Task: estimate the PBE+D3(BJ) result for β-InSe (#194).
Answer: cell parameter a 4.027 Å, lattice constant c 16.74 Å, D_calc 5.476 g cm⁻³, mean NN distance 2.658 Å, shortest Se–neighbor distance in the first coordination shell 2.658 Å and longest Se–neighbour distance in the first coordination sphere 2.658 Å
As measured, InSe (P63/mmc) has a = 4, c = 16.62 Å (powder, X-ray diffraction) and a density of 5.55 g/cm³ (hexagonal).